First-principles data

With a learned potential, at 300 K with vibrations, on a structure that the potential relaxed and DFT didn't, we obtain for filled skutterudite Pt4BaGe12 a volume at 300 K with vibrations by a learned potential of 19.27 Å³ per atom.
With a learned potential, at 300 K with vibrations, on a structure that the potential relaxed and DFT didn't, we obtain for ZrAs (P63/mmc) a volume at 300 K with vibrations by a learned potential of 20.19 Å³ per atom.
Calculations on MgPd6CuB (F-43m) with a learned potential, at 300 K with vibrations, on a structure that the potential relaxed and DFT didn't yield a volume at 300 K with vibrations by a learned potential of 14.01 Å³ per atom.
With a learned potential, at 300 K with vibrations, on a structure that the potential relaxed and DFT didn't, we obtain for Cd2Au4Sr (I4/mmm) a volume at 300 K with vibrations by a learned potential of 20.60 Å³ per atom.
With a learned potential, at 300 K with vibrations, on a structure that the potential relaxed and DFT didn't, we obtain for PtLa2BaO5 (P4/mbm) a volume at 300 K with vibrations by a learned potential of 15.67 Å³ per atom. Experiment gives it a volume of 15.73 Å³/atom (diffraction).
Calculations on SnPdNiTm (F-43m) with a learned potential, at 300 K with vibrations, on a structure that the potential relaxed and DFT didn't yield a volume at 300 K with vibrations by a learned potential of 17.66 Å³ per atom.
Calculations on MoGaB (Cmcm) with a learned potential, at 300 K with vibrations, on a structure that the potential relaxed and DFT didn't yield a volume at 300 K with vibrations by a learned potential of 11.68 Å³ per atom.
With a learned potential, at 300 K with vibrations, on a structure that the potential relaxed and DFT didn't, we obtain for Al5Si5C6N4 (P3m1) a volume at 300 K with vibrations by a learned potential of 10.58 Å³ per atom.
With a learned potential, at 300 K with vibrations, on a structure that the potential relaxed and DFT didn't, we obtain for PdYSi (Pnma) a volume at 300 K with vibrations by a learned potential of 18.57 Å³ per atom.
Calculations on ZnCu3P2 (Pn-3m) with a learned potential, at 300 K with vibrations, on a structure that the potential relaxed and DFT didn't yield a volume at 300 K with vibrations by a learned potential of 14.51 Å³ per atom.
With a learned potential, at 300 K with vibrations, on a structure that the potential relaxed and DFT didn't, we obtain for V2Zn2O7 (P21/c) a volume at 300 K with vibrations by a learned potential of 11.84 Å³ per atom. Measurements on V2Zn2O7 (C2/m) find a volume of 12.71 Å³/atom (diffraction).
Calculations on HfAuAl (Pnma) with a learned potential, at 300 K with vibrations, on a structure that the potential relaxed and DFT didn't yield a volume at 300 K with vibrations by a learned potential of 17.94 Å³ per atom.
With a learned potential, at 300 K with vibrations, on a structure that the potential relaxed and DFT didn't, we obtain for Sn7Rh3 (Im-3m) a volume at 300 K with vibrations by a learned potential of 20.51 Å³ per atom.
With a learned potential, at 300 K with vibrations, on a structure that the potential relaxed and DFT didn't, we obtain for NiYSi (Pnma) a volume at 300 K with vibrations by a learned potential of 17.04 Å³ per atom.
With a learned potential, at 300 K with vibrations, on a structure that the potential relaxed and DFT didn't, we obtain for LaPt3P (P4/nmm) a volume at 300 K with vibrations by a learned potential of 18.14 Å³ per atom.
Calculations on Pd2Y2H (P4/mmm) with a learned potential, at 300 K with vibrations, on a structure that the potential relaxed and DFT didn't yield a volume at 300 K with vibrations by a learned potential of 17.54 Å³ per atom.
Calculations on W2Te3O15 (R-3c) with a learned potential, at 300 K with vibrations, on a structure that the potential relaxed and DFT didn't yield a volume at 300 K with vibrations by a learned potential of 11.73 Å³ per atom.
With a learned potential, at 300 K with vibrations, on a structure that the potential relaxed and DFT didn't, we obtain for Co2Fe3B4 (Immm) a volume at 300 K with vibrations by a learned potential of 8.71 Å³ per atom.
Calculations on Sn4Ti2Zr3 (P63/mcm) with a learned potential, at 300 K with vibrations, on a structure that the potential relaxed and DFT didn't yield a volume at 300 K with vibrations by a learned potential of 20.92 Å³ per atom.
With a learned potential, at 300 K with vibrations, on a structure that the potential relaxed and DFT didn't, we obtain for CoLi2O3 (Fddd) a volume at 300 K with vibrations by a learned potential of 8.04 Å³ per atom.
Calculations on HgKP (P63/mmc) with a learned potential, at 300 K with vibrations, on a structure that the potential relaxed and DFT didn't yield a volume at 300 K with vibrations by a learned potential of 27.30 Å³ per atom.
With a learned potential, at 300 K with vibrations, on a structure that the potential relaxed and DFT didn't, we obtain for BiPdDyLi (F-43m) a volume at 300 K with vibrations by a learned potential of 20.27 Å³ per atom.
Calculations on CuLa2CsSe4 (Cmcm) with a learned potential, at 300 K with vibrations, on a structure that the potential relaxed and DFT didn't yield a volume at 300 K with vibrations by a learned potential of 29.99 Å³ per atom. In experiments on it, the volume is 29.83 Å³/atom (diffraction).
With a learned potential, at 300 K with vibrations, on a structure that the potential relaxed and DFT didn't, we obtain for ErMgGa3 (Cmcm) a volume at 300 K with vibrations by a learned potential of 20.52 Å³ per atom.